Formula & Space group & experiment & Functional & V/N [A^3/atom] \\
\hline
HfPbPt$_{2}$ & P4/mmm, no. 123 & - & BEEF-vdW & 20 \\
AuCd-type MoPt & - & - & DFT (r2SCAN) & 15 \\
As$_{2}$Ga$_{3}$P & Pm, no. 6 & - & DFT (r2SCAN) & 22 \\
MgF2 & Pbcn & MgF2 (P42/mnm): volume = 10.88 Å³/atom (diffraction) & DFT (r2SCAN) & 11 \\
SrTcO3 & C2/m & - & hybrid DFT (HSE06) & 15 \\
Ag5Cu2 & C2/m & - & EAM (force field) & 16 \\
Al$_{8}$IrPt$_{2}$Rh$_{5}$ & Fmmm, no. 69 & - & PET-OMat-S (machine-learned potential) & 14 \\
ordered Na$_{0.25}$Li$_{0.75}$S & C222, no. 21 & - & MACE-MPA-0 (machine-learned potential) & 23 \\
Ni$_{5}$V & Cmmm, no. 65 & - & DFT (r2SCAN) & 11 \\
Pd$_{6}$SiY$_{2}$ & R$\bar{3}$m, no. 166 & - & PET-MAD-S 1.6 (machine-learned potential) & 18 \\
Mo5RhAl2 & P-4m2 & - & PET-OMAD-S (machine-learned potential) & 15 \\
Sc4AlInSi4 & P4/m & - & SCAN+rVV10 & 18 \\